Within r2SCAN, Pd2Sn4Bi3 (R-3m) is found to have a modulus of rigidity (G) of 16 GPa and a Young's modulus of elasticity of 43 GPa.

orthorhombic RbCuHgF6 (Cccm) was studied in r2SCAN, where its V/N equals 16.1 A^3/atom.

Within the Bethe-Salpeter equation (on r2SCAN's bands), MgSO4 (Cmcm) is found to have a Bethe-Salpeter binding energy E_b of the first singlet exciton of 1.131 eV and an exciton singlet–triplet splitting of 430.4 meV.

Within r2SCAN, hexagonal ZrMoP (P-62m) is found to have an E_f of -1.07 eV atom⁻¹.

Within r2SCAN+rVV10, tetragonal RbZn2Sb2 (I4/mmm) is found to have a modulus of rigidity (G) of 16 GPa and a Young's modulus of elasticity of 40 GPa.

Within HSE06, BaPbGa2S6 (P1) is found to have a computed band gap E_g of 2.18 eV.

In the lab, PbWO4 (I41/a) shows an optical gap of 3.8 eV (Urbach fit of room-temperature absorption edge). Within an optimally tuned hybrid with spin-orbit coupling, tetragonal PbWO4 is found to have a computed band gap E_g of 4.82 eV.

Within DD-RSH-CAM with spin-orbit coupling, Cs2Tl5Br7 (R-3m) is found to have a computed band gap E_g of 3.69 eV.

Within r2SCAN+U, tetragonal Mg2NiCo2O5 (I4/mmm) is found to have a magnetization M of 0.00 Bohr magnetons per atom.

Within r2SCAN, orthorhombic CaPtSc2O5 (Cmcm) is found to have a density ρ of 5.89 g cm⁻³, an energy relative to the most stable decomposition products of 317 meV per atom and a cohesive energy per atom of 6.02 eV atom⁻¹.

tetragonal Gd2CdPb2 (P4/mbm) was studied in r2SCAN, where its E_f equals -0.49 eV atom⁻¹.

Within r2SCAN, Lu2Pd2In (P4/mbm) is found to have a density ρ of 10.82 g cm⁻³, an energy relative to the most stable decomposition products of -14 meV per atom, a cohesive energy per atom of 4.76 eV atom⁻¹ and a DOS at the Fermi level of 0.45 per eV per atom.